DFT results

| crystal | symmetry | method | magnetic moment per atom [μB per atom] | experimental value |
|---|---|---|---|---|
| TiTaNb2 | F-43m | DFT-r2SCAN | 0.32 | - |
| Ru3Pt5 | P4/mmm | DFT-r2SCAN | 0.11 | - |
| trigonal thallium cadmium manganese chloride Tl<sub>3</sub>CdMn<sub>2</sub>Cl<sub>9</sub> | P-3m1, no. 164 | r²SCAN+U+rVV10 | 0.00 | - |
| orthorhombic SrCoO<sub>3</sub> (strontium cobaltite) | Pna2<sub>1</sub>, no. 33 | r²SCAN+U | 0.00 | SrCoO3 (cubic perovskite, Pm-3m): saturation moment per atom = 0.5 μB |
| triclinic rubidium silver iron fluoride RbAg<sub>2</sub>FeF<sub>8</sub> | P-1, no. 2 | r²SCAN+U | 0.00 | - |
| orthorhombic FeRhPt<sub>2</sub> intermetallic | Cmmm, no. 65 | DFT-r2SCAN | 1.16 | - |
| monoclinic niobium molybdenum telluride NbMo<sub>2</sub>Te<sub>6</sub> | C2/m, no. 12 | r²SCAN+rVV10 | 0.00 | - |
| beta-triuranium octaoxide | - | r²SCAN+U | 0.00 | - |